Simulation summary

| formula | symmetry | case | theory | remark | calculated energy gap [eV] | experimental value |
|---|---|---|---|---|---|---|
| Zn2SiO4 | Fd-3m | - | OFR2 | - | 2.59 | Zn2SiO4 (willemite, R-3): band gap 5.4 eV |
| rhombohedral O6 Sc2 Sn1 Zn1 | R3 | uniaxially strained by +2% along [0001], zero transverse strain | evGW0@r²SCAN | - | 5.22 | - |
| tetragonal In2 Sc3 Sn1 | P4/mmm | - | r2SCAN | - | 0.00 | - |
| Heusler MnIr<sub>2</sub>Ga | - | - | HSE12 | - | 0.00 | - |
| cubic Ca1 F6 K2 Mg1 | Fm-3m | - | PBE0-1/3 | - | 10.70 | - |
| tetragonal Al1 B1 P2 | P-4m2 | uniaxially strained by -1.5% along [110], zero transverse strain | r2SCAN | - | 0.77 | - |
| hexagonal Ag5 La1 | P6/mmm | - | optB88-vdW | - | 0.00 | - |
| trigonal Al1 As2 Ga5 N4 | P3m1 | in the unit cell of Ga<sub>5</sub>AlN<sub>4</sub>P<sub>2</sub> | HSE06 | - | 0.00 | - |
| monoclinic Ag2 Ba1 F8 Ti1 | P2/m | (100)-plane biaxial strain: +0.75% | HSE06 | - | 3.82 | - |
| hexagonal Ag1 In5 | P-62m | - | r2SCAN | - | 0.00 | - |
| hexagonal Ba1 In2 P2 | P6<sub>3</sub>/mmc | - | DD-RSH-CAM+SOC | - | 0.64 | - |
| C40 NbSi<sub>2</sub> | - | - | optB88-vdW | - | 0.00 | band gap 0 eV (a metal, no gap) |
| trigonal Mo2 Se6 Ti1 | P3m1 | (0001)-plane biaxial strain: -1.5% | HISS | doubtful | 0.22 | - |
| cubic Ag4 Mg1 Sn1 | F-43m | - | HSE06 | - | 0.00 | - |
| CrMoNi8 | P4/m | - | MS-B86bl | - | 0.00 | - |
| CaZn4S4Se | R3m | - | SCAN+rVV10 | - | 1.89 | - |
| monoclinic Cl4 Hg1 Pb1 Tl2 | C2/m | - | GW (G₀W₀@HSE06) | - | 3.33 | - |
| cubic Mg1 Te1 | F-43m | shear strain of +6.75% between the [001] and [110] directions | PBEsol+SOC | - | 1.84 | unstrained Mg1 Te1 (F-43m): band gap 3.6 eV |
| L10 VIr | P4/mmm | +1.8% shear strain between [110] and [001] | PBEsol+D3(BJ)-ATM | - | 0.00 | - |
| RhPb2 | I4/mcm | - | MS-B86bl | - | 0.00 | band gap 0 eV (C16, a metal, no gap) |
| defect chalcopyrite CdAl2Te4 | I-4 | - | PBEsol | - | 1.71 | - |
| GeO | P213 | - | DSH | - | 3.76 | - |
| V2AlC MAX phase | P63/mmc | +4.5% uniaxial strain along [1-100], other dimensions held | HSE06 | - | 0.00 | unstrained V2AlC (MAX phase, P63/mmc): band gap 0 eV (a metal, no gap) |
| trigonal Cu2 In1 La1 O4 | P-3m1 | - | LDA | - | 0.37 | - |